Calculated properties

We ran PBEsol on a freestanding sheet of BiVC2 (remark: doubtful) and found that its ionization potential is 5.92 eV.
When the (11-20) surface of Cd2SSe [P3m1] (6.4 Å film) is calculated with PBE, the E_vac − E_CBM is 4.11 eV.
When a (110)-oriented surface of GeNiSi [#216] (film 5.9 angstroms in thickness) is calculated with AM05, the work function is 4.72 eV.
When a (010)-oriented surface of orthorhombic ZnGeN2 (film 12.8 angstroms in thickness) is calculated with PBEsol, the E_vac − E_CBM is 4.39 eV.
When Cd4Te3Se [P-43m] is calculated with PBEsol, the volume is 32.7 Å3/atom.
When the V_Ga[0] defect in Ti4GaC2Bi [#187] (supercell size: 32 atoms, reference: pure elements) is calculated with PBE (remark: doubtful), the ΔEf is 2.45 eV.
We ran r2SCAN on ordered In0.5Ga0.5As0.5Sb0.5 [#160] and found that its average DOS within approximately ±0.2 eV of the Fermi level is 0.068 states/eV per atom.
When the (110) surface of chalcopyrite AgGaS2 [I-42d] (8.2 Å film) is calculated with PBE+D3, the ionization potential is 5.96 eV.
We ran PBEsol+D3(BJ) on antifluorite Li2Se and found that its volume is 16.8 Å3/atom. As measured, it has a volume of 18.05 Å³/atom (diffraction).
We ran LDA on a (10-11)-oriented surface of Mo2N [#166] (film 4.9 angstroms in thickness) and found that its surface formation energy is 2.63 J/m^2.
We ran MACE-MPA-0 (machine-learned potential) on a (001)-oriented surface of NiFe [#51] (film 12.9 angstroms in thickness) and found that its surface formation energy is 2.38 J/m^2.
We ran AM05 on ordered NaMgSb0.25P0.75 [#8] (remark: doubtful: it includes the strain energy of another functional's geometry) and found that its E_form is -0.36 eV/atom.